{"compound": "AgCuF6", "space_group": "R-3", "system": "+2.4% biaxial strain in the (11-20) plane, other dimensions held", "method": "HISS", "calculated VBM–CBM gap [eV]": 3.39}
{"compound": "Cd2Cu4S3Se3", "space_group": "P3m1", "method": "r2SCAN", "lowest optical-branch frequency at the BZ center (negative for an imaginary mode) [cm⁻¹]": 23.05}
{"compound": "LaCo₂B₂", "space_group": "I4/mmm", "system": "at 3 GPa", "method": "SG4", "calculated VBM–CBM gap [eV]": 0.00, "experimental value": "LaCo2B2 (I4/mmm) at ambient pressure: band gap = 0 eV (metallic, no gap)"}
{"compound": "NbGaF₆", "space_group": "P312", "system": "+0.8% biaxial strain in the (0001) plane", "method": "WC", "calculated VBM–CBM gap [eV]": 3.22}
{"compound": "Li2PbGeTe2SSe", "space_group": "Cm", "method": "HSE06", "calculated VBM–CBM gap [eV]": 1.97}
{"compound": "RhCu₂Ga", "space_group": "P4/mmm", "system": "+3% uniaxial strain along [110]", "method": "PBEsol", "DOS within ~0.2 eV of EF [states/eV per atom]": 0.253, "avg. Fermi velocity vF [10⁵ m/s]": 6.158, "E_strained − E_unstrained [meV/atom]": 8.115, "uniaxial stress (+ tensile, − compressive) [GPa]": 6.479}
{"compound": "TaV3WRu", "space_group": "Imm2", "method": "PBEsol", "incompressibility [GPa]": 246}
{"compound": "Co₂Al₂GaSi", "space_group": "Imma", "method": "PBEsol", "aggregate compressional wave velocity VP [km s⁻¹]": 6.364, "speed of sound (shear waves, polycrystal) [km s⁻¹]": 3.387, "Debye temperature from elastic constants [K]": 474.3}
{"compound": "Ba₃Hg₂Cd₂As₄", "space_group": "P-3m1", "method": "PBEsol+D3(BJ)", "remark": "doubtful: it includes the strain energy of another functional's geometry", "formation energy per atom [eV per atom]": -0.67}
{"compound": "BN", "space_group": "P-6m2", "system": "-3% uniaxial strain along [1-100]", "method": "rev-vdW-DF2", "remark": "without LO-TO splitting", "maximum zone-center phonon frequency (no LO-TO splitting) [cm⁻¹]": 1428, "experimental value": "unstrained BN (hexagonal, AA' stacking, P63/mmc): highest zone-centre phonon = 1366 cm⁻¹ (Raman spectroscopy)"}
{"compound": "CaLuGaSi", "space_group": "Amm2", "system": "on the lattice of CaLaGaSi", "method": "r2SCAN", "remark": "doubtful", "avg. Fermi velocity vF [10⁵ m/s]": 2.965}
{"compound": "CSi₃", "space_group": "P-6m2", "system": "+0.75% biaxial strain in the (0001) plane", "method": "MEAM (force field)", "remark": "without LO-TO splitting", "maximum zone-center phonon frequency (no LO-TO splitting) [cm⁻¹]": 824}
{"compound": "SrRu₃Ga₂", "space_group": "P6/mmm", "method": "r2SCAN", "remark": "doubtful", "C44 [GPa]": 66.91, "VRH Poisson's ratio": 0.293, "aggregate compressional wave velocity VP [km s⁻¹]": 5.192, "speed of sound (shear waves, polycrystal) [km s⁻¹]": 2.811, "Debye temperature from elastic constants [K]": 357.7}
{"compound": "RaNiBr₆", "space_group": "R-3m", "method": "optB86b-vdW", "mean atomic volume [Å^3/atom]": 28.6}
{"compound": "Nb₂MoCN₂", "space_group": "Amm2", "method": "r2SCAN+SOC", "DOS within ~0.4 eV of EF [states/eV per atom]": 0.192}
{"compound": "BaCdBO3F", "space_group": "P-6", "method": "MS1", "formation energy per atom [eV per atom]": -2.52}